Compound	Space group	System	Method	Average volume per atom [Å^3/atom]	measured
ordered Hf0.5Zr0.5O2	I41md, no. 109	-	SevenNet-l3i5 (machine-learned potential)	11.5	-
MoRuSi	F-43m	-	r2SCAN+rVV10	16.0	-
MgGeO3	R32	-	DFT (PBEsol)	9.7	MgGeO3 (C2/c): volume = 10.88 Å³/atom (293 K, diffraction)
intermetallic W2Mo	Cmme, no. 67	-	DFT (r2SCAN)	15.9	-
Mn3Ge (manganese germanide)	Pm-3n, no. 223	-1% [001] uniaxial strain	SevenNet-l3i5 (machine-learned potential)	12.1	-
intermetallic TiW6	Fmmm, no. 69	-	DFT (PBEsol)	15.7	-
IrNi2RuSi4 (iridium nickel ruthenium silicide)	Pm, no. 6	6 GPa	MACE-MPA-0 (machine-learned potential)	12.8	-
intermetallic MgPd6Au	P4/mmm, no. 123	-	DFT (PBEsol)	15.0	-
In2PBi	R3m, no. 160	-	DFT (PBEsol)	31.3	-
intermetallic GdYAl4	F-43m, no. 216	-	DFT (PBE)	20.5	-
ordered Ge1.5Si1.5N4	Imm2, no. 44	biaxial ε∥ = -0.75%, (001) plane	DFT (PBEsol)	9.1	-
intermetallic Ag3Cu2NiSn2	Pm, no. 6	biaxial ε∥ = -1.5%, (001) plane	PET-OMat-S (machine-learned potential)	16.5	-
ordered In0.5Ga0.5P0.5Sb0.5	Pmm2, no. 25	-	PBE+D3(BJ)	27.3	-
ordered Hf0.5Ti0.5NiSn	Pmn21, no. 31	-	DFT (PBE)	18.4	-
BaAl2HfO6 (barium aluminum hafnium oxide)	P4/mmm, no. 123	-	DFT (PBEsol)	10.3	-
TiRuIr2O8	Cmm2	-1.6% uniaxial strain along [010]	DFT (PBE)	10.8	-
beta-MoSi2	P6222	-	DFT (PBEsol)	13.2	MoSi2 (I4/mmm): volume = 13.42 Å³/atom (diffraction)
GeSc2SeTe3	Imm2, no. 44	-	DFT (PBEsol)	26.9	-
B2 cobalt monoaluminide	-	5 GPa	DFT (PBE)	11.3	-
rock-salt HgTe	Fm-3m	-	DFT (PBEsol)	27.0	HgTe (F-43m): volume = 33.85 Å³/atom (diffraction)
body-centered cubic vanadium metal	-	-	DFT (r2SCAN)	13.3	volume = 13.82 Å³/atom (diffraction)
gray tin (elemental tin)	-	biaxial ε∥ = +1%, (001) plane	PBE+D3(BJ)	36.2	unstrained Sn (Fd-3m): volume = 34.19 Å³/atom (diffraction)
L12 Ni3Pt	-	-	CHGNet 0.3.0 (machine-learned potential)	12.1	-
Cd5Ge3O8	Cm	-	rVV10	17.3	-